1. ZrRuSi (P6̄2m), under biaxial strain of -2% in the (0001) plane: DFT (PBE) cell parameter a 6.568 Å, cell length c 3.790 Å, theoretical density 7.755 g cm⁻³, ⟨dNN⟩ 2.577 Å, distance from ruthenium to the closest atom in its first coordination shell 2.483 Å, distance from Ru to its farthest first-shell neighbor 3.058 Å; vs measured: unstrained ZrRuSi (P-62m): a = 6.684, c = 3.672 Å (diffraction)
2. Ag₅PS₄I₂ (Amm2): DFT (PBEsol) directional harmonic mean hole mass ⟨1/mh*⟩⁻¹ 0.902 mₑ
3. MgCd₃Zn₃Se₇ (R3m), under biaxial strain of +4.5% in the (0001) plane: LAK CBM effective mass 0.15 mₑ
4. Ni₃Cu₃Sn₂ (Pm), -2% [001] uniaxial strain: DFT (PBE) density of states within about 0.2 eV of the Fermi energy 0.512 states/eV per atom, total energy per atom referenced to zero strain 2.521 meV atom⁻¹, σ (uniaxial, tension positive) -3.036 GPa